Q: What does PBE0 give for Hf$_{3}$VO$_{8}$ (C2/m) (remark: doubtful)?
A: The calculated largest gap near E$_{F}$ is 3.538 eV.

Q: What does DFT-LDA give for a neutral indium vacancy in indium gallium aluminum antimonide InGaAl4Sb6 (No. 6) (cell size N_atoms = 48)?
A: The calculated largest gap near E$_{F}$ is 0.391 eV and the calculated ε(lowest unoccupied) − ε(highest occupied) is 0.000 eV.

Measurements on WSSe (P3m1) find an optical gap of 1.84 eV (film, 1 layer, photoluminescence band centre).
Task: estimate the rev-vdW-DF2 result for WSSe (Pmma).
Answer: calculated largest gap near E$_{F}$ 0.911 eV and calculated ε(lowest unoccupied) − ε(highest occupied) 0.911 eV

Task: estimate the HSE result for a neutral As vacancy in BaAs2Te2Se6 (P-1) (33-atom cell).
Answer: calculated largest gap near E$_{F}$ 0.261 eV and calculated ε(lowest unoccupied) − ε(highest occupied) 0.000 eV

Experiment gives MgTa2O6 (P42/mnm) an optical gap of 4.28 eV (at an unstated temperature, from the absorption edge in transmission, on a single crystal).
Task: estimate the HISS result for trirutile magnesium ditantalate.
Answer: calculated largest gap near E$_{F}$ 5.288 eV and calculated ε(lowest unoccupied) − ε(highest occupied) 5.288 eV

In the lab, undoped AlN (2H, P63mc) shows a band gap of 6.2 eV (direct).
Q: What does DD-RSH-CAM give for a Ge substitutional on N in wurtzite aluminium nitride (P6$_{3}$mc) (1 of 24 replaced) (remark: doubtful: the run may have ended in a false, metastable or unconverged electronic or spin state)?
A: The calculated largest gap near E$_{F}$ is 2.637 eV and the calculated ε(lowest unoccupied) − ε(highest occupied) is 0.000 eV.

Q: What does r2SCAN+rVV10 give for a Sn substitutional on Al (site 1 of 2) in ScAlN$_{2}$ (P3m1) (1 of 8 replaced)?
A: The calculated largest gap near E$_{F}$ is 3.183 eV and the calculated ε(lowest unoccupied) − ε(highest occupied) is 0.000 eV.

In the lab, RuAl2 (Fddd) shows a band gap of 0.3 eV (polycrystal, 95% dense, Arrhenius fit of resistivity above 500 K).
Task: estimate the HSE03 result for RuAl$_{2}$ (I4/mmm).
Answer: calculated largest gap near E$_{F}$ 0.304 eV and calculated ε(lowest unoccupied) − ε(highest occupied) 0.304 eV

Task: estimate the DFT-LDA result for Sb substituting for Se in a sheet of Ga2SeS (1 in 8).
Answer: calculated largest gap near E$_{F}$ 1.252 eV and calculated ε(lowest unoccupied) − ε(highest occupied) 0.089 eV

Task: estimate the HSE result for neutral O in an interstitial position in InGa$_{3}$Al$_{3}$Sb$_{7}$ (P1) (calculated in a cell of 28 atoms).
Answer: calculated largest gap near E$_{F}$ 1.131 eV and calculated ε(lowest unoccupied) − ε(highest occupied) 1.131 eV

Q: What does GGA-PBEsol give for a S substitutional on Se (site 2 of 3) in Ba$_{2}$GeSe$_{4}$ (P2$_{1}$/m) (1 of 16 replaced)?
A: The calculated largest gap near E$_{F}$ is 1.305 eV and the calculated ε(lowest unoccupied) − ε(highest occupied) is 1.305 eV.

In the lab, SrCu2O2 (I41/amd) shows a band gap of 3.3 eV (tetragonal, direct).
Task: estimate the DD-RSH-CAM result for SrCu$_{2}$O$_{2}$ (I4$_{1}$/amd).
Answer: calculated largest gap near E$_{F}$ 4.162 eV and calculated ε(lowest unoccupied) − ε(highest occupied) 4.162 eV

Task: estimate the M06 result for Mg$_{2}$CuAlSe$_{4}$ (I$\bar{4}$2m).
Answer: calculated largest gap near E$_{F}$ 3.522 eV and calculated ε(lowest unoccupied) − ε(highest occupied) 3.522 eV

Task: estimate the DSH result for CdIn$_{2}$SnO$_{6}$ (R3).
Answer: calculated largest gap near E$_{F}$ 3.578 eV and calculated ε(lowest unoccupied) − ε(highest occupied) 3.578 eV

Measurements on undoped YNbO4 (monoclinic fergusonite, C2/c) find a band gap of 4.56 eV (powder, 300 K, diffuse reflectance).
Task: estimate the r2SCAN0 result for Bi substituting for Y in fergusonite YNbO4 (C2/c) (1 in 4).
Answer: calculated largest gap near E$_{F}$ 5.420 eV and calculated ε(lowest unoccupied) − ε(highest occupied) 5.420 eV

Q: What does LMBJ give for Mg$_{2}$GeSiO$_{6}$ (P2$_{1}$/c)?
A: The calculated largest gap near E$_{F}$ is 5.998 eV and the calculated ε(lowest unoccupied) − ε(highest occupied) is 5.998 eV.

Q: What does DD-r2SCANH give for Pd substituting for Mo in scheelite-type SrMoO4 (I41/a) (1 in 4)?
A: The calculated largest gap near E$_{F}$ is 3.883 eV and the calculated ε(lowest unoccupied) − ε(highest occupied) is 3.883 eV.

Q: What does r2SCAN-L give for a 2D sheet of Te$_{2}$As$_{2}$Se?
A: The calculated largest gap near E$_{F}$ is 0.884 eV and the calculated ε(lowest unoccupied) − ε(highest occupied) is 0.884 eV.

Q: What does r2SCAN+rVV10+SOC give for a Zn substitutional on Ga in TlGaO$_{2}$ (C2/m) (1 of 6 replaced)?
A: The calculated largest gap near E$_{F}$ is 1.401 eV and the calculated ε(lowest unoccupied) − ε(highest occupied) is 0.000 eV.

Q: What does DFT-LDA give for neutral antisite Zn on the Te sublattice (next to 1 Be and 3 Zn) in BeZnTe$_{2}$ (P3m1) (calculated in a cell of 36 atoms)?
A: The calculated largest gap near E$_{F}$ is 0.477 eV and the calculated ε(lowest unoccupied) − ε(highest occupied) is 0.204 eV.

Task: estimate the B3LYP result for BaSr$_{3}$Zr$_{4}$O$_{12}$ (Pm).
Answer: calculated largest gap near E$_{F}$ 5.433 eV and calculated ε(lowest unoccupied) − ε(highest occupied) 5.433 eV

Q: What does r²SCAN give for a Se substitutional on Br (site 1 of 2) in Tl$_{2}$ReBr$_{6}$ (C2/m) (1 of 24 replaced) (remark: not the ground state)?
A: The calculated largest gap near E$_{F}$ is 0.498 eV and the calculated ε(lowest unoccupied) − ε(highest occupied) is 0.354 eV.

Q: What does HISS give for a Zn substitutional on Ga (site 2 of 3) in ScGa$_{3}$Al$_{3}$N$_{7}$ (R3m) (dopant: Zn, 16.7%)?
A: The calculated largest gap near E$_{F}$ is 1.926 eV, the calculated ε(lowest unoccupied) − ε(highest occupied) is 0.000 eV, the total spin magnetic moment of the cell is 0.999 μ_B and the maximum local spin moment is 0.502 μ_B.

Measurements on CaF2 (Fm-3m) find a band gap of 12.0 eV (298 K).
Task: estimate the HSE result for PbCl2-type calcium difluoride.
Answer: calculated largest gap near E$_{F}$ 9.848 eV and calculated ε(lowest unoccupied) − ε(highest occupied) 9.848 eV